* Ta4FeRu2 (#139): r²SCAN bulk modulus K 222 GPa
* K2SnO3 (potassium stannate) (#62): r²SCAN bulk modulus K 52 GPa
* CuAl2O4 (I41/amd): r²SCAN+U bulk modulus K 206 GPa
* PbGa2O4 (Ama2): r²SCAN bulk modulus K 67 GPa
* GdSc22AlTe12S24 (#6): r²SCAN+rVV10 bulk modulus K 56 GPa
* Co3Si (#63): r²SCAN bulk modulus K 227 GPa
* FeCo5Ge3 (P63/mcm): r²SCAN bulk modulus K 188 GPa
* CuReO4 (copper(I) perrhenate) (#215): r²SCAN+U+rVV10 bulk modulus K 89 GPa; vs observed: CuReO4 (I41cd): bulk modulus 26 GPa (295 K, synchrotron X-ray diffraction in a diamond anvil cell with helium)